With r2SCAN meta-GGA, we obtain for L12 VCo3 a max. atomic moment of 1.13 μB, a saturation magnetization of 0.50 T and an absolute value of the spin polarization at EF of 93 %. Calculations on cubic LaCuO3 with r²SCAN+U yield a calculated band gap of 0.39 eV. Calculations on YSi5 (R-3m) with r2SCAN meta-GGA yield a calculated band gap of 0.00 eV. With HSE06 hybrid DFT, we obtain for LiMnP (P-62m) a calculated smallest direct gap of 0.28 eV. Calculations on Mn3Al2B3 (Cmcm) with r2SCAN meta-GGA yield a magnetization M of 0.00 Bohr magnetons per atom. Calculations on Co3AuO6 (P-1) with r²SCAN+U yield a ρ_calc of 7.87 g/cm³, an energy relative to competing phases of 71 meV/atom and a N(EF) of 0.13 per eV per atom. With r²SCAN+U, we obtain for nickel oxide (Fm-3m) a formation enthalpy of -1.23 eV atom⁻¹. When NiO (Fm-3m) is measured, the formation enthalpy is -57.5 kcal/mol (298 K). Calculations on Pt2Cr3Te4 (P3m1) with r2SCAN meta-GGA yield a formation enthalpy of -0.29 eV atom⁻¹. With r2SCAN meta-GGA, we obtain for Sr2Lu2O5 (Pbam) a magnetization M of 0.00 Bohr magnetons per atom. With r²SCAN+rVV10, we obtain for Sr3SnN (Pm-3m) (remark: the magnetic order is undecided) a magnetization M of 0.08 Bohr magnetons per atom. With r2SCAN meta-GGA, we obtain for magnesium fluoride (P-6m2) a magnetization M of 0.00 Bohr magnetons per atom. Calculations on Mn3Ag (Cmcm) (double counting: fixed, kelvin: 600) with PBEsol+DMFT at 600 K with a fixed double counting yield a magnetic-ion character at the poorer band edge in DMFT, set to 0 if gapless or if a wide band determines the gap of 0.00 % and a DMFT lasting moment m averaged over the Mn sites of 3.70 μB. Calculations on La2Cr2B3 (C2/m) with r2SCAN meta-GGA yield a formation enthalpy of -0.16 eV atom⁻¹. Calculations on ScHf2N (P2/m) with r2SCAN meta-GGA yield a ρ_calc of 10.20 g/cm³, an energy relative to competing phases of 17 meV/atom and a N(EF) of 0.40 per eV per atom. With r2SCAN meta-GGA, we obtain for Nb3N2 (P-31m) a ρ_calc of 8.25 g/cm³, an energy relative to competing phases of 33 meV/atom, a cohesion energy of 6.91 eV atom⁻¹ and a N(EF) of 0.41 per eV per atom. Calculations on Mg3NTe2 (Cm) with r²SCAN+rVV10 yield a magnetization M of 0.00 Bohr magnetons per atom. With r2SCAN meta-GGA, we obtain for Na2MgMn2P2H2 (I4/mmm) an atomic volume of 14.8 Å³/atom. Calculations on Ba4Fe6O13 (I-43m) with r²SCAN+U yield a formation enthalpy of -2.18 eV atom⁻¹. Calculations on In3AsS6 (R-3) with r²SCAN+rVV10 yield an atomic volume of 21.9 Å³/atom. Calculations on InAlSe2S (Cc) with r²SCAN+rVV10 yield an atomic volume of 26.1 Å³/atom. With r²SCAN+rVV10, we obtain for CrRuTe3 (P2_1/m) (remark: the magnetic order is undecided) a magnetization M of 0.65 Bohr magnetons per atom. Calculations on V3BO (Cmcm) with r2SCAN meta-GGA yield a compression modulus of 261 GPa. With r2SCAN meta-GGA, we obtain for Fe2IrBe (F-43m) a ρ_calc of 11.15 g/cm³, a cohesion energy of 5.27 eV atom⁻¹ and a N(EF) of 0.516 per eV per atom. Calculations on La2NiInO6 (Pmc2_1) with r²SCAN+U yield a ρ_calc of 7.05 g/cm³, an energy relative to competing phases of 30 meV/atom and a N(EF) of 0.06 per eV per atom. With derived from the RPA on the spins' coupling (on r²SCAN+U's orbitals), we obtain for La4Cr4O11 (Pm) a ΔE_RPA = E(FM) − E(lowest antiparallel order) of 268 meV per magnetic atom. Calculations on K3BiTe3 (P2_13) with HSE06 hybrid DFT yield a calculated smallest direct gap of 2.18 eV. With r2SCAN meta-GGA, we obtain for Hf2GeO6 (P-1) a calculated smallest direct gap of 5.02 eV. With r²SCAN+rVV10, we obtain for Fe2SBr2 (Pnma) a max. atomic moment of 3.18 μB, a saturation magnetization of 0.00 T and an energetic preference for ferromagnetism over the lowest-lying alternative ordering of -180 meV per magnetic atom. With r2SCAN meta-GGA, we obtain for Na3Co4Sn13 (Pm-3n) a ρ_calc of 7.02 g/cm³, an energy relative to competing phases of 109 meV/atom, a cohesion energy of 3.21 eV atom⁻¹ and a N(EF) of 0.47 per eV per atom. Calculations on Al2WO6 (P-31m) with HSE06 hybrid DFT yield a calculated band gap of 3.80 eV. Calculations on CoNiIn3 (C222) with r2SCAN meta-GGA yield a shear modulus μ of 35 GPa and an elastic modulus of 94 GPa. Calculations on nickel tungstate (P312) with r²SCAN+U yield an atomic volume of 10.5 Å³/atom. In experiments on NiWO4 (P2/c), the volume is 10.65 Å³/atom (diffraction).